Simulation summary

Sr4CdMn2O9 in P321, temperature: 300 by Boltzmann equation in PET-OMat, on a structure that the potential relaxed and DFT didn't => share of the lattice thermal conductivity that is tunnelling between modes at 300 K by the Boltzmann equation in a learned potential 27.27 %, share of the heat-carrying phonons' scattering that is by four-phonon collisions at 300 K by the Boltzmann equation in a learned potential 7.6 %, free path beyond which half of the heat is carried at 300 K by the Boltzmann equation in a learned potential 14.9 nm, lattice thermal conductivity along a at 300 K by the Boltzmann equation in a learned potential 1.56 W/(m K), lattice thermal conductivity along b at 300 K by the Boltzmann equation in a learned potential 1.56 W/(m K), lattice thermal conductivity along c at 300 K by the Boltzmann equation in a learned potential 3.28 W/(m K)
GaAlGeSiAs2 in P3m1 by r²SCAN => density 4.30 g/cm³, energy above competing phases 25 meV/atom, cohesive energy 3.79 eV/atom
Ni2Ir2Pt in I4/mmm by GGA-PBEsol => volume 13 Å³ per atom
Fe2B5C7 in Amm2 by GGA-PBEsol => formation energy 0.1 eV per atom
InPb2Bi (11-21) in P-6m2 by r2SCAN+rVV10 => surface energy 0.5 J/m²
Rb4La2BiSbF16 in P1 by GGA-PBEsol => bulk modulus 42 GPa
GaAlSe3 in Cc by r²SCAN => electronic permittivity by r2SCAN 6.18
Rb2Tl2PbO6 in C2/m by r²SCAN => net magnetic moment 0.0 μB per atom
Ti3Ni20P6 in R3m by r2SCAN, from the Fermi surface => mean plasma frequency 1.36 eV
PdSn4 (130) in Ccce by r²SCAN => surface energy 0.5 J/m²
Ca2GaAlO5 in Ima2 by r²SCAN => formation energy -3.0 eV per atom
ReAlSi in I4mm by HSE06 => calculated least direct gap 1.44 eV, density 9.97 g/cm³, energy above competing phases 16 meV/atom
Pd2Pt (100) in C2/m by r2SCAN+rVV10 => surface energy 2.0 J/m²
LiZnAlSb2 in P-4m2 by HSE06 => volume 24 Å³ per atom
Be4SeS3 in I-42m, temperature: 300 by HSE06 => lattice thermal conductivity in its best direction at 300 K by the Boltzmann equation in HSE06 71.43 W/(m K), mean lattice thermal conductivity with one isotope of each element at 300 K by the Boltzmann equation in HSE06 82.86 W/(m K), share of the heat-carrying phonons' scattering that is by four-phonon collisions at 300 K by the Boltzmann equation in HSE06 3.5 %, free path beyond which half of the heat is carried at 300 K by the Boltzmann equation in HSE06 286.7 nm, lattice thermal conductivity along a at 300 K by the Boltzmann equation in HSE06 66.85 W/(m K), lattice thermal conductivity along b at 300 K by the Boltzmann equation in HSE06 66.85 W/(m K)
Hf3Ti2TaN6 in C2/m by r²SCAN => bulk modulus 289 GPa
TiO2 in C2/m by r²SCAN => bulk modulus 133 GPa [measured: TiO2 (rutile, P42/mnm): bulk modulus = 217.1 GPa]
calcite-type AlBO3 in R-3c, temperature: 300 by HSE06 => lattice thermal conductivity in its best direction at 300 K by the Boltzmann equation in HSE06 42.94 W/(m K), mean lattice thermal conductivity with one isotope of each element at 300 K by the Boltzmann equation in HSE06 42.75 W/(m K), share of the heat-carrying phonons' scattering that is by four-phonon collisions at 300 K by the Boltzmann equation in HSE06 3.0 %, free path beyond which half of the heat is carried at 300 K by the Boltzmann equation in HSE06 35.5 nm, lattice thermal conductivity along a at 300 K by the Boltzmann equation in HSE06 42.94 W/(m K), lattice thermal conductivity along b at 300 K by the Boltzmann equation in HSE06 42.94 W/(m K)
defect chalcopyrite CdGa2Te4 in I-4 by DD-r2SCANH with spin-orbit coupling => calculated band gap 1.9 eV
CuInGaPSe2 in Imm2 by r2SCAN+rVV10 => shear modulus 31 GPa, Young's modulus 81 GPa
InSI in R3m by r2SCAN+rVV10 => net magnetic moment 0.0 μB per atom
PaSi3 (110) in Pm-3m by GGA-PBEsol => surface energy 1.6 J/m²
Hf2Ir in Fd-3m by r2SCAN, from the optical spectrum => plasma energy of the free electrons 1.91 eV
Cr3Si-type Nb3Sb by GGA-PBEsol => calculated band gap 0.0 eV [measured: band gap = 0 eV (a metal, no gap)]
SnOF2 in C2/c by r²SCAN => shear modulus 42 GPa, Young's modulus 94 GPa
NiCuAl4 (100) in P4/mmm, spin-restricted by r²SCAN => surface energy 1.6 J/m²
CsGaSb4 in Pnma, gap: G0W0, wavelength: 589, thickness: 30 by r2SCAN+rVV10 with independent particles and G0W0's gap => spread of the onset of absorption between polarisations 0.33 eV, absorption coefficient at 589 nm 5.54 per μm, limiting solar efficiency of a film 30 nm thick 8.1 %, electronic permittivity by independent particles 10.56
YSc7O7 in F-43m, spin-orbit: if heavy by linear response in r2SCAN => electron-phonon coupling λ 0.87
B2AsP in I-42d, temperature: 300 by r²SCAN => lattice thermal conductivity in its best direction at 300 K by the Boltzmann equation in r2SCAN 258.02 W/(m K), mean lattice thermal conductivity with one isotope of each element at 300 K by the Boltzmann equation in r2SCAN 268.93 W/(m K), share of the heat-carrying phonons' scattering that is by four-phonon collisions at 300 K by the Boltzmann equation in r2SCAN 3.2 %, free path beyond which half of the heat is carried at 300 K by the Boltzmann equation in r2SCAN 731.9 nm, lattice thermal conductivity along a at 300 K by the Boltzmann equation in r2SCAN 257.85 W/(m K), lattice thermal conductivity along b at 300 K by the Boltzmann equation in r2SCAN 257.85 W/(m K)
BeB2O4 in P21/c by r²SCAN => electronic permittivity by r2SCAN 2.93
As2TeSe2 in R-3m by HSE06+D3, of the electrons alone, at long wavelengths => birefringence 1.783, refractive index 6.639
CePd6O8 in Pm-3 by HSE06 => calculated least direct gap 0.62 eV